{"compound": "Y₂ScInN₄", "space_group": "R3m, no. 160", "method": "MACE-MPA-0+D3(BJ) (machine-learned potential)", "GH [GPa]": 110.1, "Young's modulus (Voigt–Reuss–Hill average) [GPa]": 272.6, "C11 [GPa]": 340.0, "C12 [GPa]": 105.4, "C13 [GPa]": 91.21, "C33 [GPa]": 307.0}
{"compound": "HfMoP₂", "space_group": "Imm2, no. 44", "method": "PBE", "lattice parameter a [Å]": 3.265, "unit cell dimension b [Å]": 3.428, "lattice parameter c [Å]": 11.59, "mass per unit volume [g/cc]": 8.610, "mean nearest-neighbour (NN) spacing [Å]": 2.510, "d_min(Hf–first shell) [Å]": 2.593}
{"compound": "MnIn₂O₄", "space_group": "Fd3̄m, no. 227", "system": "+1.5% equibiaxial strain in (001)", "method": "AM05+U", "computed electronic band gap [eV]": 1.0}
{"compound": "Hf₃ZrS₄Se₄", "space_group": "P3m1, no. 156", "system": "+0.8% equibiaxial strain in (0001)", "method": "PET-OMat-S+D3(BJ) (machine-learned potential)", "strain energy [meV per atom]": 1.383, "mean in-plane stress σ∥ (positive = tensile) [GPa]": 1.184}
{"compound": "2H-tungsten(IV) selenide", "system": "-1% equibiaxial strain in (0001)", "method": "PBE+D3(BJ)", "total (electronic + ionic) dielectric constant": 13, "expt.": "unstrained WSe2 (P63/mmc): static permittivity 16 (in the basal plane)"}
{"compound": "BaLiTeF", "space_group": "P4/nmm, no. 129", "method": "PBEsol", "volume [Å^3/atom]": 24}
{"compound": "CrCo₂Ge", "space_group": "Fm3̄m, no. 225", "system": "P = 8 GPa", "method": "CHGNet 0.3.0 (machine-learned potential)", "volume [Å^3/atom]": 11}
{"compound": "Rb2TaCl6", "space_group": "Fm-3m", "method": "PET-OMat-S (machine-learned potential)", "B0 [GPa]": 12}
{"compound": "Zr₃Fe₄Sb₂", "space_group": "P6̄2m, no. 189", "method": "LAK", "density of electronic states g(E) within roughly 0.2 eV on either side of the Fermi level [states/eV per atom]": 0.739}
{"compound": "Al₆P₂AsSb₃", "space_group": "Pmm2, no. 25", "method": "PET-OMAD-S (machine-learned potential)", "E_f [eV per atom]": -0.3}
{"compound": "ScBN2", "space_group": "R3m", "method": "PBE", "remark": "doubtful: the cell is unstable against strain in DFT", "C11 [GPa]": -113.9, "C12 [GPa]": 424.6, "C13 [GPa]": 118.8, "C33 [GPa]": 493.7, "C44 [GPa]": -212.7}
{"compound": "Ba₂NiMoS₆", "space_group": "Fm3̄m, no. 225", "method": "PBEsol", "mass per unit volume [g/cc]": 5.021, "mean nearest-neighbour (NN) spacing [Å]": 2.516, "lattice parameter a [Å]": 9.369, "mean distance between the sulfur site and the 2 closest atoms [Å]": 2.342}
{"compound": "TiWAs₂", "space_group": "Imm2, no. 44", "system": "+0.5% equibiaxial strain in (010)", "method": "HSEsol", "computed electronic band gap [eV]": 0.0}
{"compound": "disilver telluride (Ag₂Te)", "space_group": "F4̄3m, no. 216", "system": "P = 0.5 GPa", "method": "PBE", "volume [Å^3/atom]": 24, "expt.": "Ag2Te (P21/c) at ambient pressure: volume 22.61 Å³/atom (diffraction)"}
{"compound": "zincblende aluminium arsenide", "space_group": "F4̄3m, no. 216", "system": "-1.5% equibiaxial strain in (001)", "method": "PBE", "total (electronic + ionic) dielectric constant": 11, "expt.": "unstrained AlAs (zincblende, F-43m): static permittivity 10.1 (298 K)"}
{"compound": "AgNi2Al", "space_group": "F-43m", "system": "at 3 GPa", "method": "EAM (force field)", "volume [Å^3/atom]": 14}